Computed values

Calculations on TiAgNiAl (P4mm) with PBE yield a heat of formation of -0.29 eV atom⁻¹.
With PBEsol, we obtain for BeCdSSe (P3m1) (-3.6% biaxial strain in the (0001) plane) a cell length a of 3.661 Å, a c-axis lattice parameter of 6.705 Å, a calculated density of 4.959 g/cm3, an average nearest-neighbor distance ⟨d_NN⟩ of 2.262 Å, a minimum distance from Be to its nearest neighbors of 2.189 Å and a longest Be bond length in the first coordination shell of 2.202 Å.
Calculations on pyrite-type RuS₂ with PBEsol (remark: without LO-TO splitting) yield a highest-frequency Γ mode without LO–TO splitting of 438 cm-1.
Calculations on ordered Al₀.₅Ga₀.₅P (R3m) with LDA (remark: doubtful: it includes the strain energy of another functional's geometry) yield a heat of formation of -0.50 eV atom⁻¹.
Measurements on Mg3Sb2 (P-3m1) find a band gap of 0.82 eV (hexagonal). Calculations on trigonal Mg₃Sb₂ with HSE06@PBE yield a calculated band gap of 0.55 eV.
With rev-vdW-DF2, we obtain for Ti₃W₃Al₂ (R32) a N(E) within ~0.2 eV of E_F of 1.122 states/eV per atom.
With GFN1-xTB (tight binding), we obtain for Ge-I (at 2 GPa) a N(E) within ~0.2 eV of E_F of 0.029 states/eV per atom.
With PBEsol, we obtain for TiMoN₂ (P6̄m2) a heat of formation of -1.21 eV atom⁻¹.
Calculations on Li₂RhAl (F4̄3m) (on the lattice of Li2RhGa) with vdW-DF-cx yield a N(E) within ~0.2 eV of E_F of 0.331 states/eV per atom and an average band velocity magnitude at E_F of 7.809 10⁵ m/s.
When HfO2 (PbCl2 type, Pnma) is measured, the bulk modulus is 340 GPa. With PET-OMAD-S (machine-learned potential), we obtain for anatase HfO₂ a bulk modulus of 190 GPa.
Experiment gives LuNiSb (F-43m) a volume of 20.04 Å³/atom (diffraction). With PET-OMAD-S (machine-learned potential), we obtain for MgAgAs-type LuNiSb a volume per atom of 19.9 Å3/atom.
When unstrained SiC (3C, F-43m) is measured, the hole mass is 0.45 m_e. Calculations on 3C-SiC (F4̄3m) (+2% uniaxial strain along [001]) with PBEsol (remark: doubtful) yield a hole conductivity effective mass (directional harmonic mean) of 0.488 m₀.